How well do first-principles methods describe C6H6Br3N (P21/m)?

Volume
- calculated, r2SCAN+D3(BJ): 13.71 Å³/atom
- calculated, MACE-MPA-0+D3(BJ) (machine-learned potential): 14.56 Å³/atom
- calculated, r2SCAN+rVV10: 13.65 Å³/atom
- calculated, rev-vdW-DF2: 13.8 Å³/atom
- calculated, r2SCAN+D4: 13.88 Å³/atom
- lab: 14.00 Å³/atom (133 K, diffraction)